Within DFT-PBEsol, In$_3$AsSb$_2$ (Cm, no. 8) (uniaxial strain ∥ [010]: +1.6%, transverse dimensions constant) is found to have an electronic DOS in a window of about ±0.2 eV centered on the Fermi energy of 0.401 states/eV per atom. HfPtNi$_4$ (F$\bar{4}$3m, no. 216) was studied in BLYP, where its electronic DOS in a window of about ±0.2 eV centered on the Fermi energy equals 0.982 states/eV per atom. BaAg$_2$MnS$_4$ (I222, no. 23) (shear strain of +2.25% between the [001] and [100] directions) was studied in OFR2, where its electronic DOS in a window of about ±0.2 eV centered on the Fermi energy equals 0.367 states/eV per atom, its degree of spin polarisation around E$_F$ equals 83.40 % and its maximum site-projected spin moment equals 2.995 Bohr magnetons. Within DFT (LDA), Ca2Al3Ga5 (P2) is found to have an electronic DOS in a window of about ±0.2 eV centered on the Fermi energy of 0.216 states/eV per atom. Within DFT-r2SCAN, SrCaPd$_2$Sn$_4$Si$_2$ (C2, no. 5) (using the SrCaPd$_2$Ga$_4$Si$_2$ cell parameters) is found to have an electronic DOS in a window of about ±0.2 eV centered on the Fermi energy of 0.356 states/eV per atom. Within DFT (LDA), Ta$_4$RhSi (I422, no. 97) is found to have an electronic DOS in a window of about ±0.2 eV centered on the Fermi energy of 0.804 states/eV per atom. Within TM, Mg$_5$RhAg (P4/mmm, no. 123) is found to have an electronic DOS in a window of about ±0.2 eV centered on the Fermi energy of 0.423 states/eV per atom. Within DFT-PBEsol, Cu$_2$ZnGaTe$_4$ (I$\bar{4}$, no. 82) ([100] axis strained uniaxially by -0.5%) is found to have an electronic DOS in a window of about ±0.2 eV centered on the Fermi energy of 0.411 states/eV per atom, a ΔE vs. the undeformed cell of 0.123 meV per atom and a σ (uniaxial, tension positive) of -0.297 GPa. In experiments on FePt3 (Pm-3m), the ordered moment is 3.3 μB (for Fe, neutron diffraction). Within mBEEF, L12 FePt$_3$ (remark: not the ground state) is found to have an electronic DOS in a window of about ±0.2 eV centered on the Fermi energy of 0.835 states/eV per atom, an average v$_F$ of 4.146 10⁵ m/s, a degree of spin polarisation around E$_F$ of -21.18 % and a maximum site-projected spin moment of 3.494 Bohr magnetons. Ag$_2$PdO$_2$ (Immm, no. 71) was studied in BEEF-vdW, where its electronic DOS in a window of about ±0.2 eV centered on the Fermi energy equals 0.165 states/eV per atom. Within DFT (LDA), ZrMnPd$_6$ (P4/mmm, no. 123) (using the TaMnPd$_6$ cell parameters) is found to have an electronic DOS in a window of about ±0.2 eV centered on the Fermi energy of 0.559 states/eV per atom, a degree of spin polarisation around E$_F$ of 7.93 % and a maximum site-projected spin moment of 3.648 Bohr magnetons. Within DFT-r2SCAN, La$_2$Co$_4$InGa$_3$ (P$\bar{4}$m2, no. 115) (uniaxial strain ∥ [001]: +1%, transverse dimensions constant) is found to have an electronic DOS in a window of about ±0.2 eV centered on the Fermi energy of 0.606 states/eV per atom, a ΔE vs. the undeformed cell of 0.695 meV per atom and a σ (uniaxial, tension positive) of 1.553 GPa. Within DFT-r2SCAN, Gd2BiO2 (I4/mmm) (-1% biaxial strain in the (001) plane) is found to have an electronic DOS in a window of about ±0.2 eV centered on the Fermi energy of 0.124 states/eV per atom, a degree of spin polarisation around E$_F$ of -3.30 %, a maximum site-projected spin moment of 6.910 Bohr magnetons, a ΔE vs. the undeformed cell of 2.357 meV per atom and a mean biaxial stress (tension positive) of -1.854 GPa. In$_3$Se (R$\bar{3}$m, no. 166) was studied in DFT-PBEsol, where its electronic DOS in a window of about ±0.2 eV centered on the Fermi energy equals 0.381 states/eV per atom, its average v$_F$ equals 9.269 10⁵ m/s and its E − E(Imm2) equals -28.10 meV per atom. Within TASK, ruthenium dioxide (RuO$_2$) (C2/m, no. 12) is found to have an electronic DOS in a window of about ±0.2 eV centered on the Fermi energy of 0.482 states/eV per atom. La$_5$As$_4$Bi (I4/mmm, no. 139) ([110] axis strained uniaxially by -2%) was studied in DFT-r2SCAN, where its electronic DOS in a window of about ±0.2 eV centered on the Fermi energy equals 0.056 states/eV per atom, its ΔE vs. the undeformed cell equals 6.025 meV per atom and its σ (uniaxial, tension positive) equals -3.208 GPa.